DFT results

Calculations on cubic CsSnBr3 (space group Pm-3m) (+2.4% biaxial strain in the (111) plane, other dimensions held) with HSE yield a calculated smallest direct gap of 0.856 eV.
Calculations on Cu3PBi (space group P-6m2) with rev-vdW-DF2 yield a density of states within about 0.2 eV of the Fermi level of 0.518 states/eV per atom.
Calculations on gold manganese titanium oxide (AuMn2TiO4) (space group Pmmm) with LDA (VWN) yield a density of states within about 0.2 eV of the Fermi level of 0.229 states/eV per atom, a spin polarisation near the Fermi level of -61.38 % and a largest spin moment on one atom of 4.153 μB.
With r²SCAN, we obtain for ordered Ba0.5Sr0.5HfO3 (space group Cmmm) a mean electron mass of 0.49 m_e.
Calculations on beryllium cadmium zinc telluride (BeCd4Zn3Te8) (space group Pm) with LDA yield a hole mass (harmonic mean over directions) of 0.221 m_e.
Calculations on potassium tin telluride (K2SnTe3) (space group Cmce) (-0.75% biaxial strain in the (010) plane) with GGA-PBE yield an energy relative to the unstrained cell of 0.552 meV/atom and a mean in-plane stress, positive in tension of -0.247 GPa.
Calculations on KH2PO3S (space group Cm) (+1% biaxial strain in the (100) plane) with GGA-PBE yield a volume of 15.4 Å³/atom. Experiment gives unstrained KH2PO3S (Cm) a volume of 14.40 Å³/atom (293 K, diffraction).
Calculations on Ba3NP (space group Pm-3m) with GGA-PBEsol yield a volume of 30.9 Å³/atom.